First-principles data

Calculations on NaSrBa$_2$ (#99) (on the lattice of Ba2SrCa) with PBEsol yield a resistivity at 300 K of 63.8 μΩ cm.

Calculations on AgPd$_3$Ca$_2$ (#166) with r2SCAN yield a resistivity at 300 K of 10.2 μΩ cm.

Calculations on Al$_7$Cu (#69) (on the lattice of AgAl7) with r2SCAN yield a resistivity at 300 K of 6.3 μΩ cm.

With PBEsol, we obtain for RhRu$_6$Ti (#225) a resistivity at 300 K of 11.3 μΩ cm.

With PBEsol, we obtain for IrRhSrGe$_2$ (#119) a resistivity at 300 K of 16.7 μΩ cm.

Calculations on In$_3$NiCu (#156) (on the lattice of PdNiIn3) with PBEsol yield a resistivity at 300 K of 8.5 μΩ cm.

Calculations on Mo$_4$TaCN$_4$ (#156) with PBEsol yield a resistivity at 300 K of 30.0 μΩ cm.

Calculations on Ta2Mo3 (I4/mmm) (on the lattice of W2Mo3) with PBEsol yield a resistivity at 300 K of 4.4 μΩ cm. Measurements on unstrained Mo0.6Ta0.4 (alloy, Im-3m) find a resistivity of 21.2 μΩ cm (273 K, dc four-probe).

Calculations on Sn$_2$WNb$_5$ (#115) with PBEsol (remark: doubtful) yield a resistivity at 300 K of 159.6 μΩ cm.

Calculations on TaSb$_2$ (#139) (on the lattice of HfSb2) with r2SCAN yield a resistivity at 300 K of 42.2 μΩ cm.

Calculations on Ag$_5$Cd (#123) with PBEsol yield a resistivity at 300 K of 2.7 μΩ cm.

Calculations on Rh$_3$Y$_2$Ge (#166) with PBEsol yield a resistivity at 300 K of 26.0 μΩ cm.

With PBEsol, we obtain for Sn$_4$AuCo (#123) a resistivity at 300 K of 17.5 μΩ cm.

Calculations on SnInTi$_6$ (#187) (on the lattice of Ti6InGe) with r2SCAN yield a resistivity at 300 K of 82.4 μΩ cm.

With r2SCAN, we obtain for Al$_2$IrRhBa (#119) a resistivity at 300 K of 24.5 μΩ cm.

With PBEsol, we obtain for HfNbPd (P4/nmm) a resistivity at 300 K of 22.6 μΩ cm.